DFT results

## MgZn3O4 in Cm
r2SCAN+rVV10 results
theoretical smallest valence-to-conduction band separation at the same k-point: 1.78 eV
observed: Mg0.25Zn0.75O (alloy, wurtzite, P63mc): band gap = 3.8 eV (film, 300 K, optical absorption)

## monoclinic Cu3Ga3Te4Se2 in C2
r2SCAN+rVV10 results
V/N: 25.1 Å^3/atom

## (100) cubic Sc3MoN4 surface in I-43m
r2SCAN meta-GGA results
surface energy γ: 1.39 J/m²

## stannite copper cobalt tin sulfide
r2SCAN meta-GGA results
μ_0M_s: 0.00 T
E(lowest non-FM order) − E(FM): -27 meV per magnetic atom

## Sr3Ag4Ga4 in Immm, (114) surface
r2SCAN meta-GGA results
work function Φ: 3.45 eV

## Zr4GaC2 in Cmcm, (023) surface
r2SCAN meta-GGA results
work function Φ: 3.54 eV

## CuSnIrS4 in P4122, temperature: 300
r2SCAN+rVV10 results
κ_L along c at 300 K (r2SCAN-BTE): 8.78 W m-1 K-1

## orthorhombic Au8SnS6 in Pna21
r2SCAN meta-GGA results
theoretical smallest valence-to-conduction band separation at the same k-point: 1.21 eV

## (10-11) hexagonal KLiS surface in P63/mmc
r2SCAN meta-GGA results
ionization energy: 3.39 eV

## sulvanite-type Cu3TaSe4 in P-43m
r2SCAN meta-GGA results
magnetization M: 0.00 μ_B/atom

## orthorhombic HoMnAl in Imma
r2SCAN, from the optical spectrum results
plasma frequency ω_p of the free electrons: 3.75 eV

## trigonal LiLuTeS in P3m1
r2SCAN+rVV10 results
r2SCAN Boltzmann-transport lattice thermal conductivity κ_l along the best-conducting direction at 300 K: 12.44 W m-1 K-1

## OsSbTe in P21/c
Boltzmann equation in r2SCAN+rVV10 results
relative coherence contribution to the lattice thermal conductivity at 300 K (BTE, r2SCAN): 0.37 %
ratio of maximum to minimum directional lattice thermal conductivity at 300 K from the Boltzmann transport equation with the r2SCAN functional: 1.04
smallest eigenvalue of the κ_L tensor at 300 K (r2SCAN-BTE): 21.90 W m-1 K-1
⟨Γ/ω⟩ (phonon BTE, r2SCAN, 300 K): 0.17 %
directionally averaged lattice thermal conductivity κ_L at 300 K from the r2SCAN phonon BTE: 22.20 W m-1 K-1

## (10-2) monoclinic YTa3O9 surface in P21/m
r2SCAN meta-GGA results
ionization energy: 7.15 eV

## ferroelectric LiNbO3 in R3c
HSE06, of the electrons alone, at long wavelengths results
birefringence Δn: 0.065
refractive index: 2.126
observed: size of the birefringence = 0.0919 (single crystal, at 600 nm), refractive index = 2.15 (at 1300 nm)

## pyrite-type CdS2 in Pa-3
r2SCAN meta-GGA results
magnetization M: 0.00 μ_B/atom

## cubic MnPt7 in Fm-3m, u: 2.0, j: 0.5, double counting: fixed, bands: r2scan, kelvin: 600
r2SCAN+DMFT at 600 K with U = 2 eV, J = 0.5 eV and a fixed double counting results
remark: with mostly assumed scattering
paramagnetic-state power factor at 600 K from dynamical mean-field theory: 5.8 μW/(cm K²)
paramagnetic DMFT electronic thermal conductivity at 600 K: 67.9 W m-1 K-1

## hexagonal RbCaAs in P63/mmc, temperature: 900, bands: hse06, carriers: holes, doping: 19
perturbation theory (r2SCAN) results
electronic relative permittivity ε_el provided to AMSET: 7.1

## TiS2 in P-3m1
HSE06 hybrid DFT results
theoretical smallest valence-to-conduction band separation at the same k-point: 1.19 eV

## tetragonal BaAu2Se2 in I41/amd
HSE06 hybrid DFT results
V/N: 30.4 Å^3/atom

## monoclinic NaNdFeWO6 in P21
r2SCAN meta-GGA results
remark: 4f moments left out; the magnetic order is undecided
maximum local magnetic moment: 3.45 μB
μ_0M_s: 0.39 T
E(lowest non-FM order) − E(FM): 0.0 meV per magnetic atom

## tetragonal ordered Ge0.5Si0.5O2 in I-4
r2SCAN, at 300 K with vibrations results
vibrationally corrected r²SCAN volume at 300 K: 15.44 Å^3/atom

## orthorhombic ScInTe3 in Cmc21
DD-r2SCANH with spin-orbit coupling results
theoretical E_gap: 1.11 eV

## monoclinic Li2ZnGeSe4 in Pc
r2SCAN meta-GGA results
V/N: 23.4 Å^3/atom
observed: volume = 23.15 Å³/atom (296 K, diffraction)

## tetragonal Ti2Zn3Al3 in P4mm, spin-orbit: if heavy
r2SCAN with the coupling to phonons results
r2SCAN electronic specific heat coefficient γ, including any spin-orbit correction: 7.35 mJ/(mol K²)

## CuSi2P3 in Cc
r2SCAN meta-GGA results
magnetization M: 0.00 μ_B/atom

## orthorhombic Ba4Zn3Ga in Pmm2
r2SCAN+rVV10 results
bulk modulus K: 25 GPa

## monoclinic BeSiSbP in Cc
r2SCAN meta-GGA results
ρ: 3.89 g/cc
decomposition energy ΔE_d (compound minus competing phases): 63 meV atom⁻¹
cohesive energy (E_coh): 3.77 eV per atom

## orthorhombic chromium dioxide in Pnma
Boltzmann equation in the hybrid HSE06 results
wave-like tunneling fraction of κ_L at 300 K from the Boltzmann transport equation with HSE06: 1.44 %
average phonon linewidth as a percentage of frequency at 300 K from a BTE calculation at the HSE06 level: 1.16 %

## tetragonal Zr2Ni in I4/mcm
GGA-PBEsol results
magnetization M: 0.00 μ_B/atom

## orthorhombic Pr3NiSn7 in Amm2
r2SCAN meta-GGA results
remark: 4f moments left out
magnetization M: 0.00 μ_B/atom

## orthorhombic SrCuScTe3 in Pnma, temperature: 300
r2SCAN meta-GGA results
κ_L along c at 300 K (r2SCAN-BTE): 0.85 W m-1 K-1